With GGA-PBEsol, we obtain for Sc4Pd2NiZn [R-3m] a calculated band gap of 0.00 eV.
With HSE, we obtain for the (001) surface of PbTe2 [Pnnm] (11.8 Å film) a calculated band gap of 0.55 eV.
With HSE06@PBE, we obtain for a nanosheet of monoclinic SnGeSSe [P21/m] (1L nanosheet) a calculated band gap of 1.39 eV.
With HSE12, we obtain for the (001) face of monoclinic MgGeN2 [P21/c] (d_slab = 8.3 Å) a calculated band gap of 2.59 eV. Measurements on MgGeN2 (Pna21) find a band gap of 4.28 eV (film, optical transmittance).
Calculations on the (10-11) surface of Ti2Cr2C3 [R-3m] (10.1 Å film) with GGA-PBEsol yield a calculated band gap of 0.00 eV.
With r²SCAN, we obtain for the (010) face of monoclinic Sr-Pd-Sn compound Sr3Pd2Sn3 [C2/m] (d_slab = 7.0 Å) a calculated band gap of 0.00 eV.
With LDA, we obtain for the (10-10) surface of CrRu2 [P63/mmc] (10.7 Å film) a calculated band gap of 0.00 eV.
Calculations on the (100) face of tetragonal BZrN2Cl [I-4m2] (d_slab = 7.8 Å) with r²SCAN yield a calculated band gap of 2.72 eV.
Calculations on orthorhombic Hf5ZrAl2C2 (hafnium zirconium aluminum carbide) [Amm2] with HSE12s yield a calculated band gap of 0.00 eV.
Calculations on triclinic SnGe2SiSeS7 [P1] with WC yield a calculated band gap of 2.25 eV.
With HSE, we obtain for the (11-20) face of rhombohedral Al2B2P3Sb [R3m] (d_slab = 9.1 Å) a calculated band gap of 0.97 eV.
Calculations on the (010) face of orthorhombic Sr-Ag-Ga compound Sr2AgGa [Amm2] (d_slab = 9.1 Å) with HISS yield a calculated band gap of 0.00 eV.